DFT results

hexagonal Sc4InSnC2 [P-6m2, No. 187] by r²SCAN+SOC => E_f -0.78 eV per atom
tetragonal FeCo2Mg4 [I4/mmm, No. 139], same cell size and shape as FeCo2Al4 by BEEF-vdW => magnetization M 0.35 μB per atom
orthorhombic ZrNb2C2 [Immm, No. 71] by MACE-MPA-0 (machine-learned potential) => GH 106.3 GPa, Hill-averaged Young's modulus 272.1 GPa, Voigt-Reuss-Hill Poisson ratio ν_VRH 0.281, aggregate compressional wave velocity VP 7.034 km s⁻¹, isotropic aggregate VS 3.885 km s⁻¹, elastic-constant Debye temperature TD 532.2 K
monoclinic ordered Sr2Zn0.5Cd0.5Bi2 [Cm, No. 8] by PBEsol (remark: without LO-TO splitting) => highest Γ-point phonon frequency 149 1/cm
CoIn2 [I4/mcm] by SevenNet-0 (machine-learned potential) => atomic volume 19.1 Å³/atom [observed: CoIn2 (Fddd): volume = 18.46 Å³/atom (diffraction)]
rhombohedral In4Al3As2Sb5 [R3m, No. 160], under uniaxial strain of +3% in the [0001] direction by BEEF-vdW (remark: without LO-TO splitting) => highest Γ-point phonon frequency 319 1/cm
trigonal HfSn2O6 [P-31m, No. 162], under uniaxial strain of -1.2% in the [0001] direction by N12 => lowest zone-center optical phonon frequency (negative if imaginary) 98.51 1/cm, average ε∞ 4.371, zero-frequency electronic refractive index (directional average) 2.091, birefringence n∥ − n⊥ relative to the optic axis -0.080
L12 TiPd3 [Pm-3m, No. 221], +2% biaxial strain parallel to (001) by PBEsol => atomic volume 14.7 Å³/atom [observed: unstrained TiPd3 (Pm-3m): volume = 13.94 Å³/atom (diffraction)]
chalcopyrite CdSnP2 [I-42d] by HSE06 => unit-cell parameter a 5.933 angstrom, unit cell dimension c 11.59 angstrom, density ρ 4.772 g/cc, average distance from each atom to its closest neighbor 2.534 angstrom, min. Cd–1NN distance 2.581 angstrom, first-shell Cd bond distance (max.) 2.581 angstrom [observed: a = 5.9, c = 11.513 Å (X-ray diffraction), density = 4.85 g/cm³ (chalcopyrite, 298 K, X-ray)]
tetragonal NbAs (niobium arsenide) [P4/nmm, No. 129], same cell size and shape as HfAs by PBEsol => average distance from each atom to its closest neighbor 2.720 angstrom, mean distance d_avg of the 6 nearest atoms from the Nb site 2.754 angstrom
tetragonal AgMg2GaSe4 [I-42m, No. 121] by PBEsol => elastic modulus C13 45.87 GPa, elastic modulus C33 62.52 GPa, elastic modulus C44 21.84 GPa, Voigt-Reuss-Hill Poisson ratio ν_VRH 0.361, aggregate compressional wave velocity VP 4.085 km s⁻¹, isotropic aggregate VS 1.904 km s⁻¹
hexagonal Ti3Cd [P63/mmc, No. 194] by PBEsol => atomic volume 17.2 Å³/atom
rhombohedral ordered GaP0.5Sb0.5 [R3m, No. 160], +2.4% biaxial strain parallel to (0001) by PBEsol => lowest zone-center optical phonon frequency (negative if imaginary) 38.72 1/cm
rhombohedral Lu2In2S [R-3m, No. 166] by HISS => computed energy band gap 0.00 eV
monoclinic ordered Cd0.5Zn0.5Te0.25S0.75 [Cm, No. 8] by SevenNet-0 (machine-learned potential) => bulk modulus K 52 GPa
monoclinic CsLiCd3O4 [Cm, No. 8] by MACE-MPA-0 (machine-learned potential) => atomic volume 17.0 Å³/atom
zinc-blende AlP [F-43m], +2% uniaxial strain along [110] by PBEsol => elastic strain energy 3.036 meV/atom, uniaxial stress (tension positive) 2.355 GPa
tetragonal InScTi2Ag2 [I4mm, No. 107] by HSE06 (remark: doubtful: the cell and its end members may not have kept one structure) => ΔH_mix relative to InSc3Ag2 (P4/mmm) and InTi3Ag2 (P4/mmm) 23.05 meV/atom
Sn5Ge2Si3 [R3m] by PET-OMAD-S (machine-learned potential) => lowest zone-center optical phonon frequency (negative if imaginary) 26.65 1/cm
rhombohedral RbNaPtH2 [R3m, No. 160] by r²SCAN => atomic volume 24.9 Å³/atom
Cs2AgIrCl6 [Fm-3m] by LDA => E_f -1.32 eV per atom
Zr6CB5 [P4/mmm] by TM => E_f -0.50 eV per atom
WTiO4 [Imm2] by PBEsol (remark: without LO-TO splitting) => highest Γ-point phonon frequency 830 1/cm
In2GaN3 [P-3m1], -1.5% uniaxial strain along [0001] by GFN1-xTB (tight binding) => elastic strain energy 1.205 meV/atom, uniaxial stress (tension positive) -2.021 GPa